Calculations on HfZr2SiC4 in P3m1 (-0.75% biaxial strain in the (11-20) plane) with PBEsol yield a volume of 14.4 Å³ per atom.

Calculations on BaLuF5 in P4/mmm with r2SCAN yield a lowest optical phonon at the zone centre (negative if imaginary) of 83.88 cm⁻¹, a mean electronic relative permittivity of 2.581, a long-wavelength refractive index (mean over directions) of 1.607 and a birefringence (extraordinary less ordinary index) of -0.026.

With HSE12s, we obtain for CaMgZn in I4mm (in the unit cell of CaMgCu) a theoretical band gap of 0.00 eV.

Calculations on ordered W0.4Mo0.6 in R-3m with r2SCAN yield a lowest optical phonon at the zone centre (negative if imaginary) of 162.6 cm⁻¹.

With r2SCAN, we obtain for beta-cristobalite SiO2 in I-42d a volume of 15.0 Å³ per atom. As measured, SiO2 (P3221) has a volume of 12.55 Å³/atom (diffraction).

With PET-OMat-S (machine-learned potential), we obtain for Hf4Ga3Si5 in Cm a shear modulus (Hill average) of 81.47 GPa, a Young's modulus (Hill average) of 198.9 GPa, a Poisson's ratio (Hill average) of 0.221, a longitudinal speed of sound in a polycrystal of 5.126 km/s, a transverse speed of sound in a polycrystal of 3.068 km/s and an elastic Debye temperature of 393.1 K.

Calculations on SnPtSe4 in Imma with r2SCAN yield a lowest optical phonon at the zone centre (negative if imaginary) of 59.95 cm⁻¹, a mean lattice thermal conductivity at 300 K of 8.473 W/(m K) and a mean lattice thermal conductivity at 300 K with a single isotope of each element of 8.708 W/(m K).

With r2SCAN, we obtain for ordered Zr0.25Ti0.75S2 in R-3m (at 6 GPa) (remark: without LO-TO splitting) a top optical phonon of 401 cm⁻¹.